Formula; Symmetry; System; experiment; Functional; Remark; Result
2H-CuAlO2; P63/mmc; at 4 GPa; -; r2SCAN; -; calculated E_gap 2.34 eV
Al2Y; I4/mmm; -; -; PET-OMAD-S (machine-learned potential); -; mean atomic volume 20.5 Å^3/atom
CuLuS2; R-3m; -; -; HSE06; doubtful: it includes the strain energy of another functional's geometry; ΔHf -1.39 eV/atom
Cl₈Hg₂PdRb₂; C2/m; -; -; r2SCAN; -; "shortest Rb nearest-neighbour distance 3.373 Å; longest Rb–X distance (X = first-shell neighbor) 3.668 Å"
F₃Lu; P-3m1; -; F3Lu (Pnma): static permittivity = 9.093 (along a, 295 K, polarized infrared reflectance); PBEsol; -; static dielectric constant 11.2
Al₃Pt; Pmmn; -; -; HSE06; -; density of states within about 0.2 eV of the Fermi energy 0.326 states/eV per atom
Ga₂Hf₅N₂Zr; Amm2; -; -; PBEsol; -; mean atomic volume 16.1 Å^3/atom
AlGaN₄Sc₂; P4/mmm; biaxially strained by +2.4% in the (001) plane; -; HSE06; -; "calculated min. direct gap 1.888 eV; strain energy 14.33 meV per atom; half-trace of the in-plane stress tensor (compression negative) 8.965 GPa"
NbPd₂; Immm; -; -; SCAN+rVV10; doubtful: it includes the strain energy of another functional's geometry; ΔHf -0.49 eV/atom
CdMgSe₇Zn₅; Cm; -; -; r²SCAN+rVV10; -; hole eff. mass (directional harmonic avg.) 0.367 mₑ
Au; R-3m; -; "Au (Fm-3m): longitudinal speed of sound = 3240 m/s (293 K, hard-drawn); Au (fcc, Fm-3m): shear modulus = 28 GPa (293 K), Young's modulus = 80 GPa (293 K), Poisson's ratio = 0.425 (293 K)"; r2SCAN; -; "density of states within about 0.2 eV of the Fermi energy 0.279 states/eV per atom; Fermi-surface average of vF 13.63 10⁵ m/s; Hill shear modulus 21.52 GPa; E_VRH 61.68 GPa; Hill-averaged Poisson ratio 0.433; longitudinal acoustic velocity (polycrystalline average) 3.130 km s⁻¹"
Zn2GeSiSb4; I-42m; -; -; optB88-vdW; -; calculated E_gap 0.00 eV
AgGaSSe; I212121; -; AgGaSSe (alloy, I-42d): band gap = 2.33 eV (nanostructure, UV-vis absorption edge extrapolation); HISS; -; calculated E_gap 2.44 eV
Al₄As₄CdS; R3m; biaxially strained by +0.75% in the (0001) plane; -; r2SCAN; -; "lattice constant a 4.058 Å; lattice constant c 49.47 Å; theoretical density 3.899 g/cm3; ⟨dNN⟩ 2.440 Å; shortest Cd nearest-neighbour distance 2.583 Å; longest Cd–X distance (X = first-shell neighbor) 2.587 Å"
Zr4Ge2CN; P-3m1; -; -; PET-OMat-S (machine-learned potential); -; "elastic constant C44 100.8 GPa; Hill-averaged Poisson ratio 0.280; longitudinal acoustic velocity (polycrystalline average) 6.007 km s⁻¹; polycrystalline transverse sound velocity 3.320 km s⁻¹; ΘD (elastic) 434.4 K"
ScInAl2N4; P2/m; -; -; r2SCAN; -; ΔHf -1.16 eV/atom